Calculated properties

compound	space group	theory	remark	ΔEf [eV per atom]	expt.
Sr2Cu2SnSe5	C2/m	BEEF-vdW	doubtful: it includes the strain energy of another functional's geometry	-0.95	-
TiMo2Se2Te4	P3m1	rVV10	-	-0.43	-
platinum silicide (Pt2Si)	P63/mmc, no. 194	AM05	-	-0.51	Pt2Si (I4/mmm): formation enthalpy -190 kJ/mol (298.15 K, calorimetry)
Ni2InSn3	P42/mcm	HSE06	doubtful: it includes the strain energy of another functional's geometry	-0.22	-
InAlTe2	R-3m	WC	doubtful: it includes the strain energy of another functional's geometry	-0.29	-
Ga3AsSb2	Cm	PBEsol	-	-0.01	-
PdAu2	Cmmm	r2SCAN	-	-0.10	-
WAl3 intermetallic	I4/mmm, no. 139	WC	-	-0.10	-
niobium iridium silicide (NbIrSi)	P-62m, no. 189	OFR2	-	-0.77	-
lead tin zinc selenide (PbSnZnSe3)	I4mm, no. 107	PBEsol	-	-0.40	-
TiCo2Al intermetallic	P4/mmm, no. 123	LAK	doubtful: it includes the strain energy of another functional's geometry	-0.29	TiCo2Al (Fm-3m): formation enthalpy -220 kJ/mol, or -0.57 eV/atom (powder, 298 K, high-temperature direct synthesis calorimetry)
calcium scandium oxide (Ca2Sc3O6)	C2/m, no. 12	r2SCAN+D3(BJ)-ATM	-	-3.51	-
Mg6ZnGa2	P-62m	SevenNet-l3i5 (machine-learned potential)	-	-0.11	-
Co5Ni4	I4/mmm	PBEsol	-	-0.01	-
Ta3Nb2W3 intermetallic	Immm, no. 71	PBEsol	-	-0.08	-
PtRbCsCl4Br2	I-4m2, no. 119	HSE06	-	-1.32	-
ScBi2S4	R-3m	HSE06	doubtful: it includes the strain energy of another functional's geometry	-0.78	-
BaPd2Si2	P4/nmm	PBEsol	-	-0.70	-
calcium magnesium platinum germanide (Ca2MgPt4Ge3)	P-4m2, no. 115	r2SCAN	-	-0.88	-
ScNi2Zn intermetallic	P4/mmm, no. 123	PET-OMat-S (machine-learned potential)	-	-0.39	-
Sn3ZrSSe7	Cm	mBEEF	doubtful: it includes the strain energy of another functional's geometry	-0.59	-
Co2FeAl4 intermetallic	I4mm, no. 107	MACE-MPA-0 (machine-learned potential)	-	-0.28	-
tantalum niobium nitride (TaNbN2)	P-3m1, no. 164	PBEsol	-	-1.19	-
PuIn2 intermetallic	Fd-3m, no. 227	r2SCAN	-	-0.41	-
ScPt6Ag intermetallic	P4/mmm, no. 123	SevenNet-l3i5 (machine-learned potential)	-	-0.54	-
HHgOF	Pmn21, no. 31	LDA	doubtful: it includes the strain energy of another functional's geometry	-1.31	-
RuPt2Ni2Al5	P4mm	WC	doubtful: it includes the strain energy of another functional's geometry	-0.79	-
YPd2Al intermetallic	P63/mmc, no. 194	PBEsol	-	-0.94	-
Ir5CoAl4 intermetallic	P4/mmm, no. 123	vdW-DF-C09	doubtful: it includes the strain energy of another functional's geometry	-0.70	-
Mo4S2Te3Se3	Pm, no. 6	r2SCAN	doubtful: it includes the strain energy of another functional's geometry	-0.61	-
ZrTaW intermetallic	Imma, no. 74	r2SCAN	-	-0.07	-
AgAlS2	R3m	PBEsol	-	-0.72	-